Computed values

ordered AlP0.5As0.5 (space group No. 160) ((0001) plane strained biaxially by -1%) was studied in GGA-PBEsol (remark: without LO-TO splitting), where its highest Γ-point phonon frequency equals 421 1/cm.

GaBNP (space group No. 187) ((0001) plane strained biaxially by -1%) was studied in PBE+D3(BJ) (remark: without LO-TO splitting), where its highest Γ-point phonon frequency equals 1002 1/cm.

Within GGA-PBE, BaAg2Se2 (space group I4/mmm) (+1% biaxial strain in the (001) plane) (remark: without LO-TO splitting) is found to have a highest Γ-point phonon frequency of 152 1/cm.

Within EAM (force field), TiCu (space group No. 129) (remark: without LO-TO splitting) is found to have a highest Γ-point phonon frequency of 267 1/cm.

Within r²SCAN, double perovskite MgPb2TeO6 (space group No. 225) (+1.5% (001) biaxial strain, out-of-plane dimension fixed) (remark: without LO-TO splitting) is found to have a highest Γ-point phonon frequency of 745 1/cm. Measurements on unstrained MgPb2TeO6 (Fm-3m) find a highest zone-centre phonon of 761 cm⁻¹ (powder, Raman).

PtMg2 (space group Fm-3m) was studied in PET-OMat-S (machine-learned potential) (remark: without LO-TO splitting), where its highest Γ-point phonon frequency equals 268 1/cm.

Ca2TiSnO6 (space group No. 99) was studied in rVV10 (remark: without LO-TO splitting), where its highest Γ-point phonon frequency equals 806 1/cm.

Al4Te2SeS (space group P3m1) (+3% biaxial strain in the (0001) plane, other dimensions held) was studied in PBE+D3(BJ) (remark: without LO-TO splitting), where its highest Γ-point phonon frequency equals 437 1/cm.

Within GGA-PBE, CsLaS2 (space group No. 166) ((0001) plane strained biaxially by +1%) (remark: without LO-TO splitting) is found to have a highest Γ-point phonon frequency of 232 1/cm.

HfTi2NbSi8 (space group No. 38) was studied in SevenNet-l3i5 (machine-learned potential) (remark: without LO-TO splitting), where its highest Γ-point phonon frequency equals 392 1/cm.

Within DFT-LDA, ScSnSe2I (space group No. 119) (remark: without LO-TO splitting) is found to have a highest Γ-point phonon frequency of 261 1/cm.

ScInGaN3 (space group No. 156) was studied in PET-MAD-S 1.6 (machine-learned potential) (remark: without LO-TO splitting), where its highest Γ-point phonon frequency equals 681 1/cm.